Computed values

[PBE0@PBE] HfSn2GeO8 (Pmmm), +1.6% biaxial strain in the (100) plane: computed min. direct gap = 3.600 eV
[rev-vdW-DF2] Mo1 Se6 Te2 W3 (Pm): computed min. direct gap = 1.001 eV
[GGA-PBE] Ba2 O6 Ti1 Zr1 (P4/mmm): computed min. direct gap = 2.284 eV
[HSE06@PBE] Sn1 Te1, isolated sheet: computed min. direct gap = 0.895 eV
[rev-vdW-DF2] As2 Br2 Ga1 Ta1 (Pm), 1 GPa: computed min. direct gap = 0.676 eV
[GGA-PBEsol] Li8PbO6 (R-3), -2% biaxial strain in the (11-20) plane: computed min. direct gap = 2.788 eV
[r2SCAN+D3(BJ)] Bi1 Cl2 Cu1 Se1 (Cmcm), (001) in-plane biaxial strain of +1.6%: computed min. direct gap = 0.854 eV; vs experiment: unstrained Bi1 Cl2 Cu1 Se1 (Pnma): band gap = 1.33 eV (powder, 300 K, diffuse reflectance)
[HSE06@PBE] Al2 S3 (R-3c), (0001) in-plane biaxial strain of +3%: computed min. direct gap = 3.429 eV; vs experiment: unstrained Al2 S3 (α, P61): band gap = 4.1 eV (300 K)